{"compound": "Sr2ZrRuO6", "space_group": "P4/mmm", "method": "GGA-PBE", "DOS within ~0.2 eV of E_F [states/eV per atom]": 0.231, "electron spin polarization in an energy window around E_F [%]": -70.62, "largest on-site spin moment [Bohr magnetons]": 1.401}
{"compound": "Ni", "space_group": "Fm-3m", "method": "LDA", "DOS within ~0.2 eV of E_F [states/eV per atom]": 1.776, "average band velocity magnitude at E_F [10⁵ m/s]": 2.698, "electron spin polarization in an energy window around E_F [%]": -79.51, "largest on-site spin moment [Bohr magnetons]": 0.638, "lab value": "ordered moment = 0.6 μB (for Ni, reduced to saturation at 0 K)"}
{"compound": "infinite-layer CaFeO2", "space_group": "P4/mmm", "system": "with the lattice vectors of CaCuO2", "method": "GGA-PBEsol", "DOS within ~0.2 eV of E_F [states/eV per atom]": 0.458, "average band velocity magnitude at E_F [10⁵ m/s]": 3.660, "electron spin polarization in an energy window around E_F [%]": -59.19, "Voigt–Reuss–Hill shear modulus [GPa]": 79.92, "E_Hill [GPa]": 195.7, "elastic stiffness coefficient c11 [GPa]": 285.6}
{"compound": "ZrNb5", "space_group": "P2/m", "system": "uniaxial strain ∥ [010]: +0.75%", "method": "GGA-PBE", "DOS within ~0.2 eV of E_F [states/eV per atom]": 1.508, "strain energy [meV/atom]": 0.149, "uniaxial stress (+ tensile, − compressive) [GPa]": 0.364}
{"compound": "PtCuAl", "space_group": "P3m1", "method": "r²SCAN", "DOS within ~0.2 eV of E_F [states/eV per atom]": 0.418}
{"compound": "NbMoCN", "space_group": "P3m1", "method": "r²SCAN", "DOS within ~0.2 eV of E_F [states/eV per atom]": 0.150}
{"compound": "Co2NiSn2S2", "space_group": "C2/m", "system": "+1% uniaxial strain along [001]", "method": "GGA-PBEsol", "DOS within ~0.2 eV of E_F [states/eV per atom]": 0.763, "strain energy [meV/atom]": 0.676, "uniaxial stress (+ tensile, − compressive) [GPa]": 1.426}
{"compound": "sodium iron arsenide", "space_group": "P4/nmm", "system": "+2% axial strain along [001] at fixed cross-section", "method": "revPBE", "remark": "doubtful", "DOS within ~0.2 eV of E_F [states/eV per atom]": 0.515}
{"compound": "B2 PdLi", "method": "GGA-PBEsol", "DOS within ~0.2 eV of E_F [states/eV per atom]": 0.355, "average band velocity magnitude at E_F [10⁵ m/s]": 7.347}
{"compound": "lanthanum aluminum germanide", "space_group": "I4_1md", "method": "GGA-PBE", "remark": "doubtful", "DOS within ~0.2 eV of E_F [states/eV per atom]": 0.229}
{"compound": "γ-Nb4N3", "space_group": "I4/mmm", "method": "LDA", "DOS within ~0.2 eV of E_F [states/eV per atom]": 0.389}
{"compound": "osbornite (titanium mononitride)", "method": "r²SCAN", "DOS within ~0.2 eV of E_F [states/eV per atom]": 0.397, "average band velocity magnitude at E_F [10⁵ m/s]": 7.446}
{"compound": "ordered Pt3Sb0.5P0.5", "space_group": "I4mm", "method": "WC", "DOS within ~0.2 eV of E_F [states/eV per atom]": 0.417}
{"compound": "NaZn2Ge2", "space_group": "I4/mmm", "system": "-2% uniaxial strain along [001]", "method": "GGA-PBEsol", "DOS within ~0.2 eV of E_F [states/eV per atom]": 0.198, "strain energy [meV/atom]": 2.928, "uniaxial stress (+ tensile, − compressive) [GPa]": -2.357}
{"compound": "Pd2AuHg", "space_group": "Fm-3m", "method": "GGA-PBEsol", "DOS within ~0.2 eV of E_F [states/eV per atom]": 0.293, "average band velocity magnitude at E_F [10⁵ m/s]": 8.083}
{"compound": "ordered Hf0.5Zr0.5MoN2", "space_group": "Pmm2", "method": "LDA", "DOS within ~0.2 eV of E_F [states/eV per atom]": 0.322}